Calculated properties

At the DFT-PBEsol level, Sc3Se2Te2 (C2/m) shows a N(E) within ~0.2 eV of EF of 0.380 states/eV per atom, a G_VRH of 33.65 GPa, a Young's modulus (Voigt–Reuss–Hill average) of 82.43 GPa, a Poisson's ratio (Voigt–Reuss–Hill average) of 0.225, an isotropic aggregate VP of 4.248 km s⁻¹ and an isotropic aggregate VS of 2.531 km s⁻¹.
At the r²SCAN+rVV10 level, CuAg (I41/amd) shows a N(E) within ~0.2 eV of EF of 0.270 states/eV per atom and a Fermi-surface average of vF of 12.69 10⁵ m/s.
According to DFT (r2SCAN), CoSi (Pnma) (+0.5% strain applied along the [010] axis) has a frequency of the lowest Γ-point optical mode (negative values denote imaginary frequencies) of 153.9 1/cm.
At the DFT (LDA) level, KCaScF6 (P-6) (remark: without LO-TO splitting) shows a highest-frequency Γ mode without LO–TO splitting of 459 1/cm.
According to revTPSS, CuTa3 (P4/mmm) has a N(E) within ~0.2 eV of EF of 0.946 states/eV per atom and a Fermi-surface average of vF of 3.509 10⁵ m/s.
According to mTASK, ZnPb5MgTe7 (R3m) has a calculated band-gap energy of 1.54 eV.
According to hybrid DFT (HSE06), InTi3 (I4/mmm) has a cell volume per atom of 17.9 Å^3/atom.
According to PET-MAD-S 1.6 (machine-learned potential), Pt2YMg (P4/mmm) has an elastic constant C44 of 46.99 GPa, a Poisson's ratio (Voigt–Reuss–Hill average) of 0.347, an isotropic aggregate VP of 3.668 km s⁻¹, an isotropic aggregate VS of 1.776 km s⁻¹ and a Debye temperature ΘD from the average sound velocity of 224.2 K.
According to r²SCAN+D3(BJ), ZrSHCl (R3m) (-2.4% strain applied along the [1-100] axis) (remark: without LO-TO splitting) has a highest-frequency Γ mode without LO–TO splitting of 1437 1/cm.
According to hybrid DFT (HSE06), AlCr2B (P63/mmc) (-1.6% strain applied along the [11-20] axis) has a calculated band-gap energy of 0.00 eV.
At the HISS level, MgCaCs2As2 (P-4m2) (remark: doubtful) shows a directionally averaged hole effective mass (harmonic mean) of 1.782 mₑ.
At the DFT (r2SCAN) level, bixbyite In2O3 (Ia-3) (+2.4% biaxial strain in the (001) plane) shows a cell volume per atom of 13.4 Å^3/atom. Measurements on unstrained In2O3 (Ia-3) find a volume of 12.94 Å³/atom (diffraction).
At the PBEsol+D3(BJ) level, enargite-type Cu3PS4 (+0.8% (001) biaxial strain) shows a calculated band-gap energy of 1.06 eV.
According to SevenNet-0 (machine-learned potential), Cu2YMg2 (I4/mmm) (in the Mg2YPd2 lattice) (remark: without LO-TO splitting) has a highest-frequency Γ mode without LO–TO splitting of 279 1/cm.
According to OFR2, Ag2W2NbTa3 (Pmm2) has a N(E) within ~0.2 eV of EF of 0.877 states/eV per atom.
At the hybrid DFT (HSE06) level, AlN (P42/mnm) shows a calculated minimum direct band gap of 5.250 eV. When AlN (F-43m) is measured, the smallest direct gap is 5.93 eV (film, spectroscopic ellipsometry).